Computed values

Formula, Symmetry, Case, Method, Remark, Result, measured
In4GaAlN6, P3m1, -, GFN1-xTB (tight binding), -, elastic constant C44 26.56 GPa; Poisson's ratio (Hill average) 0.326; Vickers hardness (empirical estimate) 4.870 GPa; longitudinal speed of sound in a polycrystal 4.704 km/s; transverse speed of sound in a polycrystal 2.391 km/s; elastic Debye temperature 318.6 K, -
CoNiGe2, "Pmn21, No. 31", "[001], [010] shear strain component = +2.25%", rSCAN, -, density of states within about 0.2 eV of the Fermi level 0.317 states/eV per atom, -
Sn2Si3Ge5, "I-4m2, No. 119", "(100) biaxial strain, ε = -1.5%", GFN1-xTB (tight binding), -, "energy relative to the unstrained cell 4.218 meV/atom; mean in-plane stress, positive in tension -1.729 GPa", -
HfNbCN, "R3m, No. 160", -, PET-MAD-S 1.6 (machine-learned potential), -, volume 11.6 Å³ per atom, -
tetrataenite (NiFe), -, -, DFT (PBE), -, volume 11.4 Å³ per atom, volume 11.49 Å³/atom (diffraction)
3R-ScAgO2, -, -, DFT (PBEsol), without LO-TO splitting, highest zone-center phonon 635 cm⁻¹, -
TaRhCo2, "P4/mmm, No. 123", "(100) biaxial strain, ε = +0.75%", r2SCAN+rVV10, -, density of states within about 0.2 eV of the Fermi level 0.660 states/eV per atom; mean Fermi velocity 3.464 10⁵ m/s, -
Ti2NbN3, "P-3m1, No. 164", "(0001) biaxial strain, ε = -1.5%", PET-OMat-S (machine-learned potential), -, "energy relative to the unstrained cell 5.693 meV/atom; mean in-plane stress, positive in tension -6.330 GPa", -